Calculated properties

Crystal & Symmetry & Case & Theory & Volume [Å³/atom] & experimental value \\
\hline
InZn2Sn & Fm-3m & - & WC & 20.6 & - \\
AgMgCa₂ & Cmmm & - & DFT (r2SCAN) & 28.0 & - \\
zinc-blende boron phosphide & F4̄3m & - & r2SCAN+D3(BJ) & 11.5 & volume = 11.77 Å³/atom (diffraction) \\
Zn₃MgNa₂K₂P₄ & Fmm2 & +3% uniaxial strain along [100] & DFT-LDA & 20.4 & - \\
HgCdTe2 & Cm & - & r2SCAN0 & 34.7 & - \\
InSbTe2 & C2/m & - & HSEsol & 30.7 & - \\
GaNi₂Cu₂Zr & Imm2 & +1% biaxial strain in the (001) plane & DFT (r2SCAN) & 13.3 & - \\
CuIn₂Pt₃ & P3̄m1 & - & PET-OMAD-S (machine-learned potential) & 16.3 & - \\
GaIn₃As₂Sb₂ & Cm & - & hybrid DFT (HSE06) & 30.1 & - \\
gallium phosphide & - & - & AFQMC & 20.1 & volume = 20.24 Å³/atom (diffraction) \\
C₂F₆S & P2₁/m & at 3 GPa & r2SCAN+D3(BJ) & 11.5 & - \\
Al₃InP₂Sb₂ & Cm & +1% biaxial strain in the (001) plane & DFT (PBEsol) & 25.9 & - \\